Ba3BAsO3 (P63/mmc): theory against experiment

### Lattice constant a
| source | value | notes |
|---|---|---|
| DFT (PBE) | 5.564 Å | calculated |
| measured | 5.528 Å | diffraction |

### Volume
| source | value | notes |
|---|---|---|
| HSEsol | 22.27 Å³/atom | calculated |
| r2SCAN+rVV10 | 22.68 Å³/atom | calculated |
| DFT (PBE) | 23.4 Å³/atom | calculated |
| r2SCAN0 | 22.86 Å³/atom | calculated |
| r2SCAN meta-GGA | 23.06 Å³/atom | calculated |
| MACE-MPA-0 (machine-learned potential) | 23.16 Å³/atom | calculated |
| measured | 22.50 Å³/atom | diffraction |

### Lattice constant c
| source | value | notes |
|---|---|---|
| DFT (PBE) | 13.97 Å | calculated |
| measured | 13.606 Å | diffraction |